CdAl2C [P63/mmc] by HSE06 hybrid DFT (remark: doubtful: it includes the strain energy of another functional's geometry) => energy of formation 0.0 eV per atom
C14H20MnN2O10 [P-1] by optB88-vdW => energy of formation -0.6 eV per atom
C3GeSn10 [R3m, No. 160] by rev-vdW-DF2 => energy of formation 0.5 eV per atom
AlAsBa2Sn [P21/m, No. 11] by MACE-MPA-0 (machine-learned potential) => energy of formation -0.7 eV per atom
MgVIr4Ga2 [P4/mmm] by GGA-PBEsol => energy of formation -0.4 eV per atom
Mg2MoO5 [Cmcm, No. 63] by WC (remark: doubtful: it includes the strain energy of another functional's geometry) => energy of formation -2.4 eV per atom
TeTi7 [Fm-3m, No. 225] by GGA-PBEsol => energy of formation -0.2 eV per atom
Mn2CoGe [P4/mmm] by MACE-MPA-0 (machine-learned potential) => energy of formation -0.1 eV per atom
rocksalt LaSb [Fm-3m, No. 225] by GGA-PBEsol => energy of formation -1.3 eV per atom [measured: formation enthalpy = -261.1 kJ/mol (300 K, direct-reaction isoperibol calorimetry)]
BaCaMg2Bi4 [Imma] by GGA-PBEsol => energy of formation -0.6 eV per atom
NbRu [P4/nmm, No. 129] by DFT-LDA (remark: doubtful: it includes the strain energy of another functional's geometry) => energy of formation 0.0 eV per atom
AsBiO4 [I41/amd, No. 141] by AM05 => energy of formation -1.2 eV per atom [measured: AsBiO4 (phase not stated): formation enthalpy = -795.21 kJ/mol (298.15 K)]